In experiments on BN (hexagonal (layered), P63/mmc), the smallest direct gap is 6.42 eV (film, 300 K, photocurrent excitation spectroscopy).
Task: estimate the HSE result for an atomically thin sheet of BN (boron nitride) [#187] (1-layer-thick film).
Answer: computed smallest direct gap 6.110 eV

Q: What does GGA-PBEsol give for Ta3MoCo2 [Fmm2]?
A: The average DOS within approximately ±0.2 eV of the Fermi level is 0.890 states/eV per atom.

Q: What does GGA-PBEsol give for the Ga3As2Sb(010) surface [#44] (slab thickness = 6.2 Å)?
A: The surface energy γ is 0.70 J/m².

Q: What does r²SCAN give for the (100) surface of Sr2Ca2Bi2O [Imm2] (12.0 Å film)?
A: The surface energy γ is 0.81 J/m².

Task: estimate the WC result for arsenic on the silicon site (AsSi) in Be4NiSi [#216] (substituted fraction x = 1/8) (remark: doubtful).
Answer: average DOS within approximately ±0.4 eV of the Fermi level 0.237 states/eV per atom

Task: estimate the LDA result for MnNiZn2 [#123].
Answer: compression modulus 157 GPa

Task: estimate the PBE0@PBE result for the (0001) face of Al2S3 (aluminium sulphide) [#167] (slab thickness = 10.9 Å).
Answer: IP 8.01 eV

Q: What does GGA-PBEsol give for the (110) face of Mo (molybdenum) [#229] (slab thickness = 11.2 Å)?
A: The average DOS within approximately ±0.2 eV of the Fermi level is 0.836 states/eV per atom.

Q: What does LDA give for the Mg2ZnO3(10-10) surface [#164] (slab thickness = 5.1 Å)?
A: The EA is 4.14 eV.

Task: estimate the GGA-PBE result for the (110) surface of CaCl2 [Fm-3m] (9.4 Å film).
Answer: EA 1.67 eV

Q: What does r²SCAN+D3(BJ) give for a sheet of 1T-VTe2 [P-3m1] (4 layers)?
A: The average nearest-neighbor distance ⟨d_NN⟩ is 2.712 Å, the thickness between the outermost atoms is 23.51 Å and the mean spacing of neighbouring layers is 6.699 Å.

Q: What does GGA-PBE give for the InAl2P3(11-20) surface [#156] (slab thickness = 8.0 Å)?
A: The IP is 5.60 eV.

Task: estimate the rev-vdW-DF2 result for Br substituting for Se (next to 3 Mo) in WMo2S4Se2 [P3m1] (1 in 8).
Answer: substitution energy E_sub 1.00 eV

Task: estimate the r²SCAN result for Zr substituting for Ti (3-fold site) in Ti3AlC2 [P63/mmc] (1 in 24).
Answer: a-axis lattice constant 3.081 Å, length of lattice vector c 18.69 Å, mean distance between the dopant and its 3 nearest neighbours 2.197 Å and lattice volume change on a per-atom basis 1.121 %

Q: What does PET-OMat-S (machine-learned potential) give for Te5Se3 [#139] (remark: doubtful: the cell and its end members may not have kept one structure)?
A: The enthalpy of mixing ΔH_mix with respect to pure Cmmm tellurium and Cmmm selenium is -23.80 meV/atom.

Task: estimate the r²SCAN result for AlB2-type ZrB2 [P6/mmm].
Answer: average DOS within approximately ±0.4 eV of the Fermi level 0.100 states/eV per atom

Q: What does GGA-PBE give for the TaNbAsP(010) surface [#44] (slab thickness = 5.1 Å)?
A: The average DOS within approximately ±0.2 eV of the Fermi level is 0.881 states/eV per atom.

Q: What does MACE-MPA-0 (machine-learned potential) give for Hf2Ti4SiGeO16 [#23]?
A: The arithmetic mean of the Voigt and Reuss shear moduli is 58.06 GPa, the VRH-averaged elastic modulus E is 156.9 GPa, the max. Γ phonon freq. (computed cell) is 802.3 1/cm, the HfTi2GeO8–HfTi2SiO8 mixing energy (C222 endmembers as reference) is -0.543 meV/atom, the Poisson's ratio (Hill) is 0.351 and the v_L (polycrystal) is 6.919 km/s.

Q: What does PBE+D3(BJ) give for an atomically thin sheet of Hf3SSe5 [#8] (thickness of 2 layers)?
A: The cleavage energy E_cl is 0.44 J/m².

Task: estimate the HSE result for the ordered AlP0.5Sb0.5(11-20) surface [#160] (slab thickness = 10.3 Å).
Answer: IP 5.36 eV

Q: What does RPBE give for the FeSi-type AuBe(001) surface (slab thickness = 4.7 Å)?
A: The work function φ is 3.71 eV.

Task: estimate the PBE0 result for ordered Sc0.75In0.25N [#12].
Answer: computed largest energy gap near the Fermi level 2.508 eV and computed E_LUMO − E_HOMO 2.508 eV

Q: What does GGA-PBE give for the Al4PAs2Sb(11-20) surface [#156] (slab thickness = 10.2 Å)?
A: The computed smallest direct gap is 1.260 eV.

Q: What does GGA-PBE give for AlInO3 [#161]?
A: The electron band mass is 0.27 m₀.